formula; space group; case; lab value; theory; remark; result
cubic ZrO2; Fm-3m; -; volume = 10.99 Å³/atom (diffraction); DFT-PBEsol; -; volume 11 Å³/atom
Cd2Sn2SiO8; C2/m; -; -; BEEF-vdW; doubtful: it includes the strain energy of another functional's geometry; formation energy -1.5 eV/atom
Hf4NbMoSe6Te6; P1; -; -; r²SCAN+rVV10; -; formation energy -1.0 eV/atom
NaCP; Cm; at 0.5 GPa; -; DFT-PBEsol; doubtful; hole mass (harmonic mean over directions) 1.646 m_e
XeC2O4F2; C2/m; -; -; rVV10; -; "density 2.827 g/cm³; mean distance to the nearest neighbour 1.468 Å; lattice constant a 6.258 Å; lattice constant b 10.04 Å; lattice constant c 4.815 Å; β of the conventional cell 91.79 °"
AgCd2AlTe4; I-42m; -; -; DFT-r2SCAN; -; lowest optical phonon at the zone centre (negative if imaginary) 32.57 cm⁻¹
VPO5; P4/nmm; started as P4/n; -; DFT-PBEsol; -; calculated band gap 1.5 eV
Nb8Co; I4/mmm; -; -; MACE-MPA-0 (machine-learned potential); -; lowest optical phonon at the zone centre (negative if imaginary) 93.55 cm⁻¹
N; C2/c; -; -; HSE06+D3; -; "shortest distance from N to its first shell of neighbours 1.102 Å; longest distance from N to its first shell of neighbours 1.102 Å"
Cd2WNbN4; P-6m2; at 10 GPa; -; OFR2; -; calculated band gap 0.0 eV
Ti2Co3Al; P4/mmm; -2.25% biaxial strain in the (001) plane; -; DFT-PBEsol; -; "density of states within about 0.2 eV of the Fermi level 0.934 states/eV per atom; spin polarisation near the Fermi level 2.25 %; largest spin moment on one atom 0.671 μB; magnetocrystalline anisotropy (positive for an easy axis) -0.003 meV/atom; magnetocrystalline anisotropy per volume (positive for an easy axis) -0.041 MJ/m³; orbital moment of the most magnetic element 0.009 μB"
Tl2NaSmCl6; Fm-3m; -; -; DFT-r2SCAN; -; "density of states within about 0.2 eV of the Fermi level 0.834 states/eV per atom; spin polarisation near the Fermi level 100 %; largest spin moment on one atom 4.971 μB"